DFT results

HSE06 predicts that monoclinic europium(II) metaborate in C2/c has a computed Eg of 3.22 eV.
HSE06 gives orthorhombic BNT in Pmc2_1 a computed Eg of 3.75 eV. In experiments on NaBiTi2O6 (alloy, R3c), the band gap is 3.26 eV (diffuse reflectance).
GW (G0W0@r2SCAN) gives Sc2O3 in R-3c (start: r²SCAN) a computed Eg of 6.82 eV. Measurements on Sc2O3 (Ia-3) find a band gap of 6.3 eV.
r²SCAN gives rhombohedral C3In2S6Zr6 in R-3 a computed Eg of 0.00 eV.
HSE06 gives InAl4P5 in Cmc21 a computed Eg of 2.58 eV.
HSE06 gives Ca2ZrO4 in Pbam a computed Eg of 5.47 eV.
HSE06 predicts that Ge2ClF3 in P213 has a computed Eg of 4.95 eV.
HSE06 gives orthorhombic HfO8Sn3 in Pmmm a computed Eg of 3.19 eV.
HSE06 predicts that monoclinic AlCu2GaS2Se2 in C2 has a computed Eg of 2.22 eV.
r²SCAN predicts that LuAlF6 in R-3 has a computed Eg of 7.67 eV.
HSE06 gives monoclinic CdIn4Li4S6Se4Zn in P2_1/m a computed Eg of 2.41 eV.
r²SCAN predicts that rhombohedral Hf9N24Ta7 in R-3 has a computed Eg of 0.00 eV.
HSE06 gives Rb2LiLaH6 in Fm-3m a computed Eg of 2.84 eV.
r²SCAN predicts that Sr3Mg8Rh4 in Fm-3m has a computed Eg of 0.00 eV.
HSE06 predicts that MgBe4Se2S3 in P3m1 has a computed Eg of 3.36 eV.
r2SCANh predicts that monoclinic Ge7N32RuSr32 in C2 has a computed Eg of 0.61 eV.
r2SCAN+rVV10 gives Tc3Sb3As4 in Im-3m a computed Eg of 0.00 eV.
HSE06+D3 gives N2H8ThW6S20Br8Cl6 in P-1 a computed Eg of 3.03 eV.
r2SCAN+rVV10 predicts that monoclinic F2GaO8S2Tl in P2_1/c has a computed Eg of 3.11 eV.
HSE06 predicts that tetragonal MnO2Zn in I4_1/amd has a computed Eg of 2.27 eV.
GGA-PBEsol gives Ag2ZnF4 in Pbam a computed Eg of 0.70 eV.
r²SCAN gives monoclinic GaRbS4Zn2 in C2/c a computed Eg of 2.88 eV.
HSE06 gives tetragonal potassium gallium disulfide in I-42d a computed Eg of 3.72 eV.
HSE06 predicts that LuIn3O6 in Ia-3 has a computed Eg of 3.18 eV.
an optimally tuned hybrid with spin-orbit coupling gives LiAlSi2As4 in I-4 a computed Eg of 1.86 eV.
r2SCAN+rVV10 predicts that trigonal B3Hf2Sb in P-3m1 has a computed Eg of 0.00 eV.
r²SCAN predicts that hexagonal GaNi3Y2 in P6_3/mmc has a computed Eg of 0.00 eV.
DD-RSH-CAM with spin-orbit coupling predicts that rhombohedral O14P2Sb3Sc in R-3m has a computed Eg of 6.95 eV.
DD-r2SCANH with spin-orbit coupling gives Al2TeO6 in P42/mnm a computed Eg of 5.79 eV.
HSE06 gives fluorite cadmium difluoride a computed Eg of 5.21 eV. Measurements on it find a band gap of 8.0 eV (cubic fluorite).
G0W0 with spin-orbit coupling gives tetragonal ILa2O3TeY in P4/nmm a computed Eg of 3.34 eV.
r²SCAN gives monoclinic Ac2AsN in P2_1/m a computed Eg of 0.58 eV.